DFT results

crystal, space group, case, functional, remark, result, lab value
Sr3SnI8, P3m1, -, HSE06@PBE, -, theoretical electronic band gap 2.6 eV, -
Y1 Zn1, "R-3m, rhombohedral", -, LDA, -, longitudinal acoustic velocity (polycrystalline average) 3.745 km/s; aggregate shear-wave velocity VS 1.889 km/s; ΘD (elastic) 222.1 K, "Y1 Zn1 (Pm-3m): Debye temperature 307 K (from the elastic constants, on a single crystal)"
Cd1 Ge2 Mg1 O6, "R3, rhombohedral", -, GGA-PBE, -, directionally averaged hole effective mass (harmonic mean) 2.360 m₀, -
iridium oxide (IrO2), -, "free-standing 2D crystal, biaxial in-plane strain ε = +1%", vdW-DF, without LO-TO splitting, maximum zone-center phonon frequency (no LO-TO splitting) 491 1/cm, -
Bi1 Mn2 O6 Sc1, "R3, rhombohedral", -, PET-OMat-S (machine-learned potential), -, bulk modulus B 126 GPa, -
S1 Te2 Zn3, "I-4m2, tetragonal", -, GGA-PBE, -, theoretical minimum direct band gap 0.956 eV, -
In2S3, -, sheet, PBE+D3, -, theoretical electronic band gap 1.1 eV, -
As1 Cu3 S2 Se2, "Cmm2, orthorhombic", constrained to the Cu3TaSe2S2 lattice, r²SCAN, -, nearest-neighbor distance averaged over all atoms 2.358 Å; average nearest-neighbor distance at the 4-coordinate As site 2.429 Å, -
HfSiN2O, P21, -, r²SCAN, -, average volume per atom 15 A^3/atom, -
TiTaTe4, P-3m1, -, rev-vdW-DF2, -, average volume per atom 27 A^3/atom, -
Ga2 In1 N4 Sc1, "P-42m, tetragonal", -, GGA-PBEsol, -, isotropic shear modulus μ (Hill approximation) 63.10 GPa; Young's modulus E in the Hill approximation 167.3 GPa; elastic stiffness constant C11 201.5 GPa; elastic stiffness constant C12 135.7 GPa; elastic stiffness constant C13 134.6 GPa, -
Al2 Si2 Y1, "P-3m1, trigonal", uniaxial [1-100] strain of -1.2%, r²SCAN, -, a-axis lattice constant 4.145 Å; cell parameter along the c axis 6.632 Å; density ρ 3.325 g/cc; nearest-neighbor distance averaged over all atoms 2.576 Å; shortest Al–neighbor distance in the first coordination shell 2.482 Å; distance from Al to its farthest first-shell neighbor 2.517 Å, "unstrained Al2 Si2 Y1 (P-3m1): a = 4.195, c = 6.581 Å (powder, X-ray diffraction)"
olivine magnesium orthosilicate, -, P = 6 GPa, r²SCAN, -, theoretical electronic band gap 5.9 eV, Mg2SiO4 (Pnma) at ambient pressure: optical gap 8.4 eV (optical absorption and reflectivity)
rock-salt PbSe, Fm-3m, -, PW91, -, average volume per atom 30 A^3/atom, "volume 28.67 Å³/atom (298 K, diffraction)"
tantalum(V) nitride (Ta3N5), "Imm2, orthorhombic", (001) in-plane biaxial strain of -1.5%, r²SCAN, -, average volume per atom 11 A^3/atom, unstrained Ta3N5 (Cmcm): volume 12.73 Å³/atom (diffraction)
Hg6 S1 Se5, "Cm, monoclinic", -, GGA-PBE, -, average nearest-neighbor distance at the 4-coordinate Hg site 2.698 Å, -